DFT results

Compound, Space group, Case, Functional, Remark, Result, measured
orthorhombic GeS, Pnma, "sheet, 4 layers", rev-vdW-DF2, -, calculated smallest direct gap 1.280 eV, "bulk GeS (Pnma): smallest direct gap 1.6 eV (single crystal, room-temperature absorption)"
β-Ge3N4, P63/m, "(0001) surface, 4.6 Å film", DFT (PBE), -, ionisation energy 6.07 eV, -
Mg2SnSiN4, I-4, "(100) surface, 4.7 Å film", DFT (PBEsol), -, ionisation energy 4.44 eV, -
BiSb3Se2Te4, Cm, -, HSE06@PBE, doubtful: the gap is so narrow that the bands may be crossed or inverted, calculated band gap 0.04 eV, -
ordered Sn0.5Si0.5C(11-20), P3m1, 6.7 Å film, DFT (PBE), -, E_vac − E_CBM 4.28 eV, -
double perovskite barium yttrium tantalate(110), Fm-3m, 9.0 Å film, HSE06@PBE, -, calculated smallest direct gap 3.743 eV, "bulk Ba2YTaO6 (Fm-3m): band gap 4.6 eV (powder, diffuse reflectance)"
molybdenum disulphide, -, "substitutional Sb on the S site (Sb_S) in a sheet, 12.5% Sb", HSE03, doubtful, work function φ 5.25 eV, -
rutile iridium oxide, -, -, DFT (PBEsol), -, formation energy -0.89 eV/atom, formation enthalpy -242.7 kJ/mol (298.15 K)
In2NP(11-20), P3m1, 5.8 Å film, DFT (LDA), -, ionisation energy 5.45 eV, -
ordered W0.25Mo0.75S2, Pm, "2D slab, 2 layers", DFT (PBE), doubtful, ionisation energy 5.22 eV, -
graphite (carbon), P63/mmc, -, r2SCAN+rVV10, -, atomic volume 8.7 A^3/atom, volume 8.82 Å³/atom (diffraction)
ordered InTe0.5Se0.5, R3m, "2D slab, 2 layers", PBEsol+D3(BJ), doubtful, ionisation energy 5.02 eV, -
AlGaO3(11-20), R3c, 9.8 Å film, hybrid DFT (HSE06), -, ionisation energy 8.23 eV, -
Hf2SSe2Te, P3m1, "substitutional Br on the S site (Br_S), under +1.2% of biaxial strain in the (0001) plane (on the ordered crystal's own axes), 1 in 4", PBE+D3(BJ), -, substitutional energy 0.43 eV, -
chalcopyrite silver indium sulfide, -, "neutral In on the Ag site (In_Ag), 32-atom cell, from the pure elements", DFT (r2SCAN), -, defect formation enthalpy ΔHf 0.97 eV, -
ordered W0.5Mo0.5(100), C2/m, 4.4 Å film, r2SCAN+SOC, doubtful: it includes the strain energy of another functional's geometry, E_surf 3.15 J m-2, -
PdGa5, I4/mcm, "substitutional Ni on the Pd site (Ni_Pd), 1 in 4", DFT (PBEsol), -, lattice parameter a 6.362 Å; lattice parameter c 9.878 Å; average of the 10 shortest interatomic distances from the doping site 2.572 Å; ΔV_atom/V_atom -1.804 %, -
BaSrRu2O6, Amm2, "substitutional N on the O site (N_O) (site 2 of 4), 1 in 18", DFT (PBE), doubtful, total magnetic moment per cell 2.608 Bohr magnetons, -
hexagonal lanthanum chloride, P63/m, -, DFT (PBE), -, lattice parameter a 7.604 Å; lattice parameter c 4.379 Å; volumetric mass density 3.714 g/cm³; mean distance to the closest neighbouring atom 2.960 Å; shortest nearest-neighbor distance 2.960 Å, "a = 7.48, c = 4.38 Å (Y(OH)3 type), density 3.84 g/cm³ (given as specific gravity)"
KNi2Se2, I4/mmm, "(100) surface, 5.8 Å film", DFT (LDA), doubtful: it includes the strain energy of another functional's geometry, E_surf 0.61 J m-2, -
AgNaTiO3, C2/c, -, SevenNet-0 (machine-learned potential), -, formation energy -1.95 eV/atom, -
hcp cobalt(0001), -, 12.1 Å film, MACE-MPA-0 (machine-learned potential), -, E_surf 2.27 J m-2, "Co (β (HCP), P63/mmc): mean surface energy 2.1 J/m²"
1T-hafnium disulfide, -, "2D slab, 2 layers", DFT (LDA), -, ionisation energy 6.47 eV, -
ordered NaBr0.5Cl0.5(110), P4/mmm, 5.8 Å film, PBE0@PBE, -, calculated smallest direct gap 6.680 eV, -